We ran DFT (r2SCAN) on Ti2CSi (space group Pmmn) (under 3 GPa) and found that its volume is 13.0 Å³/atom. We ran DFT (PBE) on Sn3S2Te (space group I4/mmm) and found that its volume is 27.8 Å³/atom. When the barium lead tin oxide BaPbSn2O6 (space group P4/mmm) is calculated with DFT (r2SCAN) (remark: doubtful), the volume is 13.9 Å³/atom. We ran PET-MAD-S 1.6 (machine-learned potential) on spinel magnesium indium oxide (space group Fd-3m) (under 1.5 GPa) and found that its volume is 12.6 Å³/atom. When intermetallic CoNiAl2 (space group P21) is calculated with MEAM (force field), the volume is 12.5 Å³/atom. When ordered Al0.5Ga0.5P (space group P-4m2) (under uniaxial strain of -0.75% in the [110] direction) is calculated with GFN1-xTB (tight binding), the volume is 21.9 Å³/atom. When ZrRu3C (space group Pm-3m) (at 2 GPa) is calculated with DFT (r2SCAN), the volume is 13.4 Å³/atom. We ran MACE-MPA-0 (machine-learned potential) on ordered Ta0.5Nb0.5C (space group R-3m) (under uniaxial strain of +1.5% in the [0001] direction) and found that its volume is 11.4 Å³/atom. We ran DFT (PBE) on In3GaN2As2 (space group P3m1) and found that its volume is 21.4 Å³/atom. When InCu7O4 (space group C2/m) (-0.5% uniaxial strain along [001]) is calculated with DFT (PBE), the volume is 14.7 Å³/atom. When the strontium titanium ruthenium oxide Sr2TiRuO6 (space group I4/m) is calculated with MACE-MPA-0 (machine-learned potential), the volume is 12.5 Å³/atom. We ran GFN1-xTB (tight binding) on ordered GaP0.6As0.4 (space group R3m) and found that its volume is 23.0 Å³/atom. We ran DFT (PBE) on γ-TiCu and found that its volume is 14.4 Å³/atom. Experiment gives it a volume of 14.22 Å³/atom (diffraction). When CsCl-type cesium auride (space group Pm-3m) is calculated with r2SCAN+rVV10, the volume is 37.2 Å³/atom. Measurements on it find a volume of 38.71 Å³/atom (diffraction). We ran RPBE on ZrSiS (space group P4/nmm) and found that its volume is 17.5 Å³/atom. When it is measured, the volume is 16.95 Å³/atom (diffraction). We ran DFT (PBE) on rock-salt NbC (space group Fm-3m) and found that its volume is 11.3 Å³/atom. In the lab, NbC (Fm-3m) shows a volume of 11.16 Å³/atom (diffraction).